Computed values

Within DFT-PBE, AlGaN2 (P3m1) is found to have a calculated band gap of 2.6 eV.
Within DFT-PBEsol, hcp Ag (uniaxial [0001] strain of -0.5%) is found to have a calculated band gap of 0.0 eV. As measured, unstrained Ag (Fm-3m) has a band gap of 0 eV (a metal, no gap).
Within DFT-PBEsol, Nb (under biaxial strain of -0.75% in the (001) plane) is found to have a calculated band gap of 0.0 eV. Measurements on unstrained Nb (Im-3m) find a band gap of 0 eV (a metal, no gap).
Within DFT-r2SCAN, CeOS (F-43m) is found to have a calculated band gap of 1.3 eV.